How well do first-principles methods describe C10H4I2 (P21/c)?

Volume. Calculations give 15.14 Å³/atom with r2SCAN+rVV10. Measurements give 16.22 Å³/atom (293 K, diffraction) and 15.63 Å³/atom (150 K, diffraction).